Calculated properties

| compound | symmetry | case | measured | functional | result |
|---|---|---|---|---|---|
| ordered Si₃.₅Ge₀.₅C₃ | #160 | at 8 GPa | - | rev-vdW-DF2 | average DOS within approximately ±0.4 eV of the Fermi level 0.120 states/eV per atom |
| SrSc2ZrO6 | R32 | - | - | PBEsol | formation energy from the elements -3.3 eV/atom |
| alpha-magnesium orthosilicate | - | - | volume 10.37 Å³/atom (diffraction) | rigid-ion Morse (force field) | mean atomic volume 11 A^3/atom |
| cubic FeBaO₃ | - | +0.5% (001) biaxial strain | unstrained FeBaO3 (cubic perovskite, Pm-3m): saturation moment per atom 0.7 μB (powder, in a saturating field, magnetisation) | r2SCAN | magnetic moment per atom 0.8 Bohr magnetons per atom |
| ordered AlAs₀.₅Sb₀.₅ | #160 | at 2 GPa | - | PBEsol | Hill-averaged shear modulus GH 33.03 GPa; VRH-averaged elastic modulus E 85.49 GPa; elastic stiffness c11 118.8 GPa; elastic stiffness c12 46.08 GPa; elastic stiffness c13 40.90 GPa |
| Zn₂La | #74 | - | - | PBEsol | average DOS within approximately ±0.4 eV of the Fermi level 0.721 states/eV per atom |
| ordered CoGe₀.₂₅Si₀.₇₅ | #146 | - | - | PBE | formation energy from the elements -0.5 eV/atom |
| Ga₁₀Mn₂HfSr | #47 | - | - | PBE | mean atomic volume 18 A^3/atom |